We ran DFT (LDA) on GeC [P3m1] and found that its atomic volume is 11.4 Å^3/atom.

We ran GFN1-xTB (tight binding) on CoPtNi2Si4 [P2_1/m, monoclinic] (-0.8% isotropic strain within the (001) plane) (remark: doubtful: it relaxed to a cell whose proportions differ from the given one's by over 8%) and found that its atomic volume is 13.9 Å^3/atom.

We ran SevenNet-l3i5 (machine-learned potential) on CaSi2 [Fm-3m, cubic] and found that its atomic volume is 24.7 Å^3/atom. Experimentally, CaSi2 (P-3m1) has a volume of 22.25 Å³/atom (diffraction).

We ran DFT-PBEsol on Ba2Hf2N3F3 [P-4m2, tetragonal] and found that its atomic volume is 15.2 Å^3/atom.

We ran DFT-PBE on BaCoSnTe4 [I-4, tetragonal] and found that its atomic volume is 36.1 Å^3/atom.

We ran PBE+D3 on Bi2Te [P-3m1] and found that its atomic volume is 34.3 Å^3/atom.

When FeSi-type RuSi [P213] is calculated with PET-MAD-S 1.6 (machine-learned potential), the atomic volume is 13.1 Å^3/atom.

We ran DFT-PBE on Ru3Ir [Imm2, orthorhombic] (-0.8% isotropic strain within the (100) plane) and found that its atomic volume is 13.8 Å^3/atom.

When GaAlSb2 [R3m, rhombohedral] (0.5 GPa) is calculated with PBE+D3(BJ), the atomic volume is 28.7 Å^3/atom.

We ran EAM (force field) on TiTaWMo [Cmm2, orthorhombic] and found that its atomic volume is 16.7 Å^3/atom.

When LuPbAsI2 [P-6m2, hexagonal] is calculated with rVV10, the atomic volume is 43.6 Å^3/atom.

When IrCoGe [P63/mmc] (at 3 GPa) is calculated with DFT-PBEsol, the atomic volume is 12.5 Å^3/atom.

When GaInN2 [P-62m, hexagonal] is calculated with r²SCAN+rVV10, the atomic volume is 16.9 Å^3/atom.

We ran DFT-PBE on fcc Ir and found that its atomic volume is 14.4 Å^3/atom. In experiments on Ir (Fm-3m), the volume is 14.15 Å³/atom (diffraction).

When HfZrO4 [Cmmm, orthorhombic] is calculated with MACE-MPA-0+D3(BJ) (machine-learned potential), the atomic volume is 12.9 Å^3/atom.

We ran DFT-PBEsol on Hf3ZrO8 [I-42m, tetragonal] (+1.5% isotropic strain within the (100) plane) and found that its atomic volume is 11.1 Å^3/atom.